With PBEsol, we obtain for La6MnZnN2 in I4/mmm (+1.2% biaxial strain in the (110) plane) a volume of 23.5 A^3/atom.

Calculations on Sr2IrRuFe2Si4 in C222 with PBEsol yield an E_form of -0.60 eV/atom.

Calculations on SrS2 (strontium disulfide) in #71 (on the lattice of BaS2) with HSE06 yield a computed minimum direct band gap of 2.919 eV.

With r2SCAN+D3(BJ), we obtain for TaPt2S3Se3 in P3m1 (-0.8% uniaxial strain along [1-100]) a lattice constant a of 3.544 Å, a lattice parameter c of 16.91 Å, a crystal density of 8.126 g/cm3, an average nearest-neighbor distance ⟨d_NN⟩ of 2.457 Å, a minimum distance from Pt to its nearest neighbors of 2.394 Å and a maximum distance from Pt to its first-shell neighbors of 2.473 Å.

Calculations on HfZn2O4 in #12 (-0.5% biaxial strain in the (010) plane) with r2SCAN+D3(BJ)-ATM yield an elastic strain energy of 0.418 meV atom⁻¹ and an average in-plane stress (σ_xx + σ_yy)/2 (tensile > 0) of -1.058 GPa.

Calculations on SrPtGe3 in I4mm (at 5 GPa) with r2SCAN yield a lattice constant a of 4.431 Å, a lattice parameter c of 9.982 Å, a crystal density of 8.484 g/cm3 and an average nearest-neighbor distance ⟨d_NN⟩ of 2.623 Å. As measured, SrPtGe3 (BaNiSn3 type, I4mm) at ambient pressure has a = 4.486, c = 10.136 Å (powder, X-ray Rietveld refinement).

Calculations on I3F in #36 with SCAN+rVV10 yield an electron effective mass of 0.38 m0.

With LDA, we obtain for rock-salt InP in Fm-3m (-0.5% biaxial strain in the (110) plane) an electronic DOS in a window of about ±0.2 eV centered on the Fermi energy of 0.511 states/eV per atom, an avg. Fermi velocity v_F of 7.880 10⁵ m/s, an elastic strain energy of 0.605 meV atom⁻¹ and an average in-plane stress (σ_xx + σ_yy)/2 (tensile > 0) of -0.871 GPa.

Calculations on BiYO2Se in #63 with MACE-MPA-0 (machine-learned potential) yield a bulk modulus B_0 of 75 GPa.

With r2SCAN, we obtain for AlZn3 in #12 (+2% biaxial strain in the (010) plane) (remark: doubtful: the k-mesh, or the interpolation on it, may be too coarse) a length of lattice vector b of 2.834 Å, a crystal density of 6.144 g/cm3, a maximum distance from Zn to its first-shell neighbors of 2.834 Å and a relative change in the (010) interplanar spacing of -2.842 %.

Calculations on SnCaSeO6 in #149 with r2SCAN (remark: without LO-TO splitting) yield a maximum zone-center phonon frequency (no LO-TO splitting) of 681 cm⁻¹.

With PBEsol, we obtain for RbCl (rubidium chloride) in #194 a volume of 34.8 A^3/atom. When RbCl (Fm-3m) is measured, the volume is 35.60 Å³/atom (diffraction).